Simulation summary

r²SCAN+rVV10 run on Tl2PdI5Cl (Pc) finished: atomic volume = 34 Å³ per atom
r²SCAN+rVV10 run on FeMgCsS3 (No. 40) finished: atomic volume = 27 Å³ per atom
r²SCAN+U run on CoCaF5 (No. 15) finished: atomic volume = 14 Å³ per atom
HSE run on pyrochlore Os2Cd2O7 finished: atomic volume = 12 Å³ per atom
r²SCAN run on GaNi3Ca2 (No. 166) finished: atomic volume = 16 Å³ per atom
r²SCAN+U run on K2CoGaO4 (C2) finished: atomic volume = 15 Å³ per atom
r²SCAN run on NbLi2KO4 (No. 121) finished: atomic volume = 13 Å³ per atom
r²SCAN run on PtPd5Gd2 (No. 123) finished: atomic volume = 17 Å³ per atom
r²SCAN run on Al4Ni3Si3 (No. 229) finished: atomic volume = 14 Å³ per atom
r²SCAN+U run on FeCuBr4 (No. 112) finished: atomic volume = 29 Å³ per atom
r²SCAN run on Pd2HfMgSb2 (No. 122) finished: atomic volume = 21 Å³ per atom
r²SCAN run on In2Ho3 (No. 140), NSP calculation finished: atomic volume = 28 Å³ per atom
HSE run on MnF3 (No. 15) finished: atomic volume = 14 Å³ per atom; vs lab value: volume 12.55 Å³/atom (diffraction)
r²SCAN run on Pd3Bi (I-4) finished: atomic volume = 18 Å³ per atom
r²SCAN run on RuLiO3 (No. 148) finished: atomic volume = 11 Å³ per atom
r²SCAN+rVV10 run on Ni2KO3 (No. 166) finished: atomic volume = 14 Å³ per atom
GGA-PBE run on ordered Cs0.2Li0.8Cl (No. 63) finished: atomic volume = 24 Å³ per atom
vdW-DF3-opt2 run on CdSr3Br8 (No. 166) finished: atomic volume = 34 Å³ per atom
r²SCAN+U run on Tc2MnSrO6 (No. 137) finished: atomic volume = 12 Å³ per atom
r²SCAN run on PtNa2As2 (No. 63) finished: atomic volume = 22 Å³ per atom
r²SCAN+rVV10 run on CsGeCl3 (No. 160) finished: atomic volume = 40 Å³ per atom
r²SCAN run on NbCs2HO3 (No. 107) finished: atomic volume = 18 Å³ per atom
r²SCAN+rVV10 run on Bi2Ni3Se2 (No. 166) finished: atomic volume = 19 Å³ per atom; vs lab value: Bi2Ni3Se2 (C2/m): volume 19.37 Å³/atom (diffraction)
r²SCAN+rVV10 run on Fe2BaTe4 (No. 87) finished: atomic volume = 31 Å³ per atom
r²SCAN+U run on Mo2MgO7 (No. 166) finished: atomic volume = 21 Å³ per atom; vs lab value: Mo2MgO7 (P21/c): volume 15.68 Å³/atom (diffraction)
r²SCAN+D4 run on C3H6PN (P1) finished: atomic volume = 11 Å³ per atom
r²SCAN+D4 run on C6H6NBr3 (No. 11) finished: atomic volume = 14 Å³ per atom; vs lab value: volume 14.00 Å³/atom (133 K, diffraction)
r²SCAN run on CsInO2 (R-3m) finished: atomic volume = 17 Å³ per atom
r²SCAN run on PdOs5Re4 (No. 38) finished: atomic volume = 14 Å³ per atom
r²SCAN+rVV10 run on BaPbP2S6 (Pc) finished: atomic volume = 25 Å³ per atom
r²SCAN+rVV10 run on Pd4Ca3B4C3 (No. 139) finished: atomic volume = 14 Å³ per atom
r²SCAN+rVV10 run on HgAgAsTe3 (No. 9) finished: atomic volume = 29 Å³ per atom